When Ge3Si2 (Imm2, No. 44) is calculated with DFT-LDA, the volume is 21.4 Å³ per atom.
When MgCuP (P4/nmm, No. 129) is calculated with DFT-LDA (remark: doubtful: the gap is so narrow that the bands may be crossed or inverted), the computed smallest direct gap is 0.465 eV.
We ran BEEF-vdW on 3R-niobium diselenide (R3m, No. 160) (under biaxial strain of +0.5% in the (0001) plane) and found that its volume is 23.8 Å³ per atom. When unstrained NbSe2 (R3m) is measured, the volume is 21.62 Å³/atom (diffraction).
We ran r2SCAN+D3(BJ) on In2Ga2AsP3 (C2, No. 5) and found that its computed band gap is 1.37 eV.